DFT (PBEsol) gives Mo2Ti2C3 (C2/m, no. 12) a ΔHf of -0.64 eV/atom. RPA@r2SCAN predicts that Cd3Nb (Pm-3m, no. 221) has a ΔHf of 0.05 eV/atom. HSE12s predicts that AlNi2Mg (P4/mmm, no. 123) (uniaxial strain ε = +1.5% along [110]) has a DOS within ~0.2 eV of EF of 0.390 states/eV per atom, an average Fermi velocity of 6.754 10⁵ m/s, an E(ε) − E(0) of 1.604 meV/atom and an axial stress under uniaxial loading (tensile positive) of 2.640 GPa. DFT (PBEsol) gives RhMoWTa (P4mm, no. 99) an elastic stiffness constant C13 of 207.2 GPa, an elastic stiffness constant C33 of 385.0 GPa, an elastic stiffness constant C44 of 103.5 GPa, a directionally averaged bare plasma frequency of 4.993 eV, a Drude ħω_p (ab-plane component) of 5.050 eV and an intraband plasma frequency ωp (E ∥ c) of 4.879 eV. r2SCAN+rVV10 gives Sr3PbO4 (I4mm) a ΔHf of -2.41 eV/atom. DFT (PBEsol) predicts that Mn6N (P-31m, no. 162) (under biaxial strain of -0.8% in the (0001) plane) has a DOS within ~0.2 eV of EF of 1.048 states/eV per atom, an E(ε) − E(0) of 2.141 meV/atom and a mean in-plane stress (negative in compression) of -4.530 GPa. SevenNet-0 (machine-learned potential) predicts that CaSiTeO6 (P-6c2, no. 188) (uniaxial strain ε = +3% along [0001]) has a V/N of 12.6 Å³ per atom. hybrid DFT (HSE06) gives Ta2TiC2 (Immm, no. 71) a lowest q = 0 optical phonon frequency ν_opt (minus sign if imaginary) of 164.5 cm⁻¹. DFT (r2SCAN) gives InRu2Y3 (P4/mmm, no. 123) (under biaxial strain of +2% in the (110) plane) a lowest q = 0 optical phonon frequency ν_opt (minus sign if imaginary) of 58.67 cm⁻¹. hybrid DFT (HSE06) predicts that 2H-CuYO2 has a calculated E_gap of 3.99 eV. Measurements on CuYO2 (phase not stated) find an optical gap of 3.5 eV. WC gives Sr3As2 (P-3m1, no. 164) (remark: doubtful: it relaxed to a cell whose proportions differ from the given one's by over 8%) a ΘD (elastic) of 171.3 K. PET-OMAD-S (machine-learned potential) predicts that ordered Hg0.25Cd0.75S0.75Se0.25 (R3m, no. 160) (remark: without LO-TO splitting) has an ω_max(Γ) of 289 cm⁻¹. DFT (PBEsol) predicts that AgAl2BaGe (I4mm, no. 107) has a lowest q = 0 optical phonon frequency ν_opt (minus sign if imaginary) of 93.14 cm⁻¹, a basal-plane ρe-ph at 300 K of 16.31 μΩ-cm, a 300 K lattice-scattering resistivity along c of 141.5 μΩ-cm, a λe-ph of 0.267 and an electronic mean free path at T = 300 K of 12.12 nm. rSCAN gives WC-type MoP (under biaxial strain of +1.5% in the (11-20) plane) a calculated E_gap of 0.00 eV. Experimentally, unstrained MoP (P-6m2) has a band gap of 0 eV (a metal, no gap). DFT (r2SCAN) predicts that GaAl2N3 (P3m1) (-1% biaxial strain in the (0001) plane) has a cell length a of 3.090 angstrom, a c-axis length of 7.676 angstrom, a theoretical density of 4.337 g cm⁻³, an average nearest-neighbor distance of 1.890 angstrom, a shortest bond length from Ga to its first coordination sphere of 1.919 angstrom and a largest Ga–ligand distance in the first coordination shell of 1.957 angstrom. r2SCAN+D3(BJ) predicts that La2OTeS (Ima2) (remark: doubtful: it includes the strain energy of another functional's geometry) has a ΔE_mix vs. Ibam La2OS2 and Ibam La2OTe2 of 60.77 meV/atom. PBEsol+DMFT gives Al3Ru4W (I4/mmm, no. 139) (uniaxial strain ε = -2.25% along [100]) a largest screened d-shell local moment in the paramagnetic phase of 0.059 μ_B, a max. d-shell μ_inst of 1.419 μ_B and an effective mass enhancement of 1.098. DFT (PBEsol) gives Hg5S3Te2 (Imm2) a ΔHf of -0.16 eV/atom. DFT (PBEsol) predicts that GaAg3 (Pm-3m, no. 221) has a lowest q = 0 optical phonon frequency ν_opt (minus sign if imaginary) of 91.81 cm⁻¹. hybrid DFT (HSE06) gives ScAuO3 (Cmmm) a calculated E_gap of 2.17 eV. DFT (PBEsol) predicts that CdBeSSe (Pmc21, no. 26) has an average ε∞ of 6.417 and a static refractive index n(0) averaged over directions of 2.533. mBEEF gives LiAg2Sb (P63/mmc, no. 194) a V/N of 19.8 Å³ per atom. hybrid DFT (HSE06) gives TbCsS2 (P63/mmc, no. 194) a total magnetic moment per atom of 1.50 μB per atom. DFT (r2SCAN) predicts that Pb2Hg4Se3S3 (P1) has a theoretical density of 7.265 g cm⁻³, an average nearest-neighbor distance of 2.609 angstrom, a cell length a of 6.830 angstrom, a cell length b of 7.014 angstrom, a c-axis length of 8.105 angstrom and a mean bond length between the Pb site and its 4 nearest neighbours of 2.884 angstrom.